Rb$_{2}$Nb$_{2}$F$_{11}$ (I4/mmm) by HSE06 → calculated smallest direct band-gap energy E$_{g}$,dir 0.06 eV
Ba$_{2}$HfO$_{4}$ (I4/mmm) by r²SCAN → calculated smallest direct band-gap energy E$_{g}$,dir 4.04 eV
CsKSn$_{2}$ (P4$_{2}$/n) by HSE06 → calculated smallest direct band-gap energy E$_{g}$,dir 1.22 eV
Li4MgRhO6 (C2) by r²SCAN → calculated smallest direct band-gap energy E$_{g}$,dir 0.79 eV
Ag$_{2}$BaS$_{2}$ (P-3m1) by r²SCAN+rVV10 → calculated smallest direct band-gap energy E$_{g}$,dir 1.35 eV
Mn$_{2}$OF$_{2}$ (I-42d) by r²SCAN+U → calculated smallest direct band-gap energy E$_{g}$,dir 2.40 eV
Ba$_{2}$LuPaO$_{6}$ (I4/m) by HSE06 → calculated smallest direct band-gap energy E$_{g}$,dir 5.38 eV
KAg2FeV2O8 (P-3m1) by r²SCAN+rVV10 → calculated smallest direct band-gap energy E$_{g}$,dir 1.80 eV
MnFeS$_{2}$ (Pccm) by r²SCAN → calculated smallest direct band-gap energy E$_{g}$,dir 0.81 eV
Tl2SrSnTe4 (I-42m) by r²SCAN+rVV10 → calculated smallest direct band-gap energy E$_{g}$,dir 0.78 eV
LuCl$_{3}$ (lutetium trichloride) (R-3c) by HSE06 → calculated smallest direct band-gap energy E$_{g}$,dir 6.37 eV
Na2CaSc2S5 (R3m) by HSE06 → calculated smallest direct band-gap energy E$_{g}$,dir 2.08 eV
Na2AgAs (Cmcm) by HSEsol → calculated smallest direct band-gap energy E$_{g}$,dir 1.16 eV, density 4.21 g/cm3, energy above the convex hull of competing phases -55 meV per atom
CaAgP (Pnma) by HSE06 → calculated smallest direct band-gap energy E$_{g}$,dir 0.88 eV
RbPF$_{6}$ (rubidium hexafluorophosphate) (P6$_{3}$mc) by r²SCAN → calculated smallest direct band-gap energy E$_{g}$,dir 8.50 eV
Y$_{2}$HgTe$_{4}$ (Pm) by HSE06 → calculated smallest direct band-gap energy E$_{g}$,dir 1.37 eV
CaPb$_{2}$TeO$_{6}$ (P2$_{1}$/c) by HSE06 → calculated smallest direct band-gap energy E$_{g}$,dir 4.17 eV
MnScTiO$_{4}$ (Imma) by r²SCAN+U → calculated smallest direct band-gap energy E$_{g}$,dir 1.37 eV
GaAlTe$_{3}$ (Cc) by HSE06 → calculated smallest direct band-gap energy E$_{g}$,dir 1.78 eV
alpha-elemental boron by PBE → calculated smallest direct band-gap energy E$_{g}$,dir 1.85 eV; vs observed: B (amorphous): smallest direct gap 1.38 eV (film, from spectral dependence of imaginary permittivity, optical constants)
Cs$_{2}$Sn$_{2}$IBr$_{5}$ (P4/mbm) by HSE06 → calculated smallest direct band-gap energy E$_{g}$,dir 0.93 eV; vs observed: Cs2Sn2IBr5 (alloy, Pm-3m): band gap 1.71 eV (diffuse reflectance)
Cd$_{2}$Mn$_{3}$O$_{8}$ (R-3m) by HSE06 → calculated smallest direct band-gap energy E$_{g}$,dir 3.11 eV
rhombohedral tetraaluminium tricarbide by HSE06 → calculated smallest direct band-gap energy E$_{g}$,dir 2.90 eV
LiCrS2 (P-3m1) by HSE06 → calculated smallest direct band-gap energy E$_{g}$,dir 2.54 eV